zinc blende AlP in F-43m / PET-OMAD, harmonic, on a structure that the potential relaxed and DFT didn't (remark: without LO-TO splitting) / ω_max(Γ) 431 cm⁻¹; vs experiment: zone-centre TO phonon 54.5 meV (zincblende)
Td-WTe2 / revPBE (remark: it relaxed far from the starting structure; without LO-TO splitting) / ω_max(Γ) 232 cm⁻¹
rock salt EuTe / BLYP (remark: without LO-TO splitting) / ω_max(Γ) 92 cm⁻¹; vs experiment: EuTe (Fm-3m): highest zone-centre phonon 110 cm⁻¹ (at 5 K, by far-infrared transmission, on a film)
CdCl2 in R-3m / vdW-DF2 (remark: without LO-TO splitting) / ω_max(Γ) 209 cm⁻¹
1T-ZrSe2 in P-3m1 / PBE+D3 (remark: without LO-TO splitting) / ω_max(Γ) 249 cm⁻¹
alpha-Li2IrO3 / PBEsol (remark: without LO-TO splitting) / ω_max(Γ) 617 cm⁻¹; vs experiment: highest zone-centre phonon 640 cm⁻¹ (powder, micro-Raman)
spinel ZnCr2O4 / HSEsol (remark: without LO-TO splitting) / ω_max(Γ) 715 cm⁻¹; vs experiment: highest zone-centre phonon 692 cm⁻¹ (cubic spinel, single crystal, Raman scattering)
hcp Mg in P6_3/mmc / PBEsol, harmonic, on the crystal relaxed again in that (remark: without LO-TO splitting) / ω_max(Γ) 252 cm⁻¹; vs experiment: highest zone-centre phonon 7.23 THz (hcp, 290 K, Γ3+ mode, from force-constant fit to measured phonon data)
MgO in Fm-3m / rVV10 (remark: without LO-TO splitting) / ω_max(Γ) 369 cm⁻¹; vs experiment: highest zone-centre phonon 396 cm⁻¹ (rocksalt, single crystal, 300 K, infrared spectroscopic ellipsometry)
CaWO4 in I4_1/a / vdW-DF3-opt2 (remark: without LO-TO splitting) / ω_max(Γ) 900 cm⁻¹; vs experiment: highest zone-centre phonon 910 cm⁻¹ (spontaneous Raman)
rock salt SrO in Fm-3m / PET-OMAD, harmonic, on a structure that the potential relaxed and DFT didn't (remark: without LO-TO splitting) / ω_max(Γ) 196 cm⁻¹; vs experiment: highest zone-centre phonon 224.2 cm⁻¹ (TO mode)
zinc blende CdTe / revPBE (remark: without LO-TO splitting) / ω_max(Γ) 123 cm⁻¹; vs experiment: highest zone-centre phonon 141 cm⁻¹ (Raman scattering)
GdFeO3 in Pnma / HSEsol (remark: without LO-TO splitting) / ω_max(Γ) 682 cm⁻¹; vs experiment: highest zone-centre phonon 640.5 cm⁻¹ (powder, 80 K, Raman)
BN in F-43m / r2SCAN (remark: without LO-TO splitting) / ω_max(Γ) 1044 cm⁻¹; vs experiment: highest zone-centre phonon 1056 cm⁻¹ (zinc blende (cubic), Raman scattering)
berndtite (SnS2) in P-3m1 / BLYP (remark: it relaxed far from the starting structure; without LO-TO splitting) / ω_max(Γ) 317 cm⁻¹; vs experiment: highest zone-centre phonon 339 cm⁻¹ (single crystal, room-temperature far-infrared reflectivity)
stibnite Sb2S3 in Pnma / OFR2 (remark: without LO-TO splitting) / ω_max(Γ) 335 cm⁻¹
covellite CuS / HSEsol (remark: without LO-TO splitting) / ω_max(Γ) 519 cm⁻¹; vs experiment: CuS (hexagonal covellite, P63/mmc): highest zone-centre phonon 471 cm⁻¹ (film, Raman spectroscopy)
zinc blende AlAs in F-43m / HSEsol (remark: without LO-TO splitting) / ω_max(Γ) 365 cm⁻¹; vs experiment: highest zone-centre phonon 363 cm⁻¹ (zinc blende, Raman)
epsilon-FeSi in P2_13 / r2SCAN, harmonic (remark: without LO-TO splitting) / ω_max(Γ) 461 cm⁻¹; vs experiment: highest zone-centre phonon 454 cm⁻¹ (cubic B20, single crystal, 4 K, far-infrared reflectivity)
Cu2ZnSnSe4 in I-42m / r2SCAN0 (remark: without LO-TO splitting) / ω_max(Γ) 247 cm⁻¹; vs experiment: Cu2ZnSnSe4 (I-4): highest zone-centre phonon 236 cm⁻¹ (powder, Raman)
wolframite-type MnWO4 / HSEsol (remark: without LO-TO splitting) / ω_max(Γ) 907 cm⁻¹; vs experiment: highest zone-centre phonon 885 cm⁻¹ (wolframite, highest Raman-active mode (Ag); infrared modes not listed, Raman spectroscopy)
zinc blende CuCl in F-43m / optB88-vdW (remark: without LO-TO splitting) / ω_max(Γ) 144 cm⁻¹; vs experiment: highest zone-centre phonon 173 cm⁻¹ (single crystal, 80 K, Raman)
chalcopyrite AgGaS2 / r2SCAN0 (remark: without LO-TO splitting) / ω_max(Γ) 377 cm⁻¹; vs experiment: highest zone-centre phonon 368.3 cm⁻¹ (E(TO) mode)
rock salt KF / optB86b-vdW (remark: without LO-TO splitting) / ω_max(Γ) 192 cm⁻¹; vs experiment: highest zone-centre phonon 185.8 cm⁻¹
perovskite YTiO3 in Pnma / SCAN (remark: without LO-TO splitting) / ω_max(Γ) 617 cm⁻¹; vs experiment: highest zone-centre phonon 650 cm⁻¹ (single crystal, 80 K, polarized Raman scattering)
Sc3CrO6 in R-3 / vdW-DF3-opt2 (remark: without LO-TO splitting) / ω_max(Γ) 677 cm⁻¹
3C-SiC / PBE+D3 (remark: without LO-TO splitting) / ω_max(Γ) 794 cm⁻¹; vs experiment: highest zone-centre phonon 797.5 cm⁻¹ (3C (zinc blende), 292 K, FTIR reflectance)
zinc-blende HgSe in F-43m / PET-OMAD, harmonic, on a structure that the potential relaxed and DFT didn't (remark: without LO-TO splitting) / ω_max(Γ) 125 cm⁻¹; vs experiment: highest zone-centre phonon 133 cm⁻¹ (90 K, Raman scattering)
SrFe2As2 in I4/mmm / PET-OMat, harmonic, on a structure that the potential relaxed and DFT didn't (remark: without LO-TO splitting) / ω_max(Γ) 298 cm⁻¹; vs experiment: highest zone-centre phonon 264 cm⁻¹ (tetragonal ThCr2Si2 type, 300 K, polarized Raman scattering)
cubic ZrO2 / HSEsol (remark: without LO-TO splitting) / ω_max(Γ) 592 cm⁻¹; vs experiment: ZrO2 (monoclinic, P21/c): highest zone-centre phonon 753 cm⁻¹ (powder, Raman spectroscopy)
AlN in F-43m / PET-OMAD, harmonic, on a structure that the potential relaxed and DFT didn't (remark: without LO-TO splitting) / ω_max(Γ) 647 cm⁻¹; vs experiment: AlN (F-43m): highest zone-centre phonon 646 cm⁻¹ (film, infrared spectroscopic ellipsometry)
V2AlC MAX phase in P6_3/mmc / r2SCAN+rVV10 (remark: without LO-TO splitting) / ω_max(Γ) 705 cm⁻¹